Compound, Space group, Case, observed, Theory, Remark, Result
KMg4AsO3, P-6m2, -, -, DFT-PBE, -, hole conductivity effective mass (directional harmonic mean) 0.818 m_e
zinc-blende aluminium phosphide, F-43m, "(110) face, d_slab = 13.6 Å", bulk AlP (F-43m): smallest direct gap 3.62 eV (experimental value from Madelung's handbook), GLLB-SC, -, calculated minimum direct energy gap 2.604 eV
ordered Hf0.5Ti0.5O2, Pmn21, "(100) face, d_slab = 3.9 Å", -, TPSS, -, ionization potential (IP) 7.6 eV
zirconium monosilicide, -, "(010) thin film, thickness: approx. 8 Å", -, rSCAN, -, work function φ 3.6 eV
4H-germanium, -, "neutral Ge vacancy (site 2 of 2), 32-atom supercell, elemental reference states", -, PET-MAD-S 1.6 (machine-learned potential), -, formation energy 2.5 eV
silicon, R-3m, "neutral Si vacancy, biaxially strained by +1% in the (111) plane, cell of 32 atoms", -, DFT-HSE06, -, calculated E_LUMO − E_HOMO 0.000 eV
Ag7Au5In2Sn2, I-42m, -, -, revPBE, doubtful: it includes the strain energy of another functional's geometry, ΔE_mix vs. P4/mmm Ag6InSn and P4/mmm Au6InSn -34.21 meV atom⁻¹
RuTi, -, "(110) thin film, ~9 Å thick, outermost Ti replaced by Al", -, DFT-r2SCAN, -, work function φ 4.6 eV
ZrPtSi, Pnma, "(001) face, d_slab = 18.8 Å", -, PW91, -, work function φ 3.9 eV
Sc4InAl2N7, R3m, "substitutional O on the N site (site 6 of 7), with 14.3% oxygen", -, DFT-r2SCAN, doubtful, calculated largest energy gap near the Fermi level 1.221 eV
Fe2CoPt2Ni3, C2/m, -, -, vdW-DF-cx, doubtful: it includes the strain energy of another functional's geometry, enthalpy of formation -0.1 eV/atom
MgZn2O3, Imm2, "(010) face, d_slab = 14.5 Å", -, DFT-r2SCAN, -, ionization potential (IP) 6.3 eV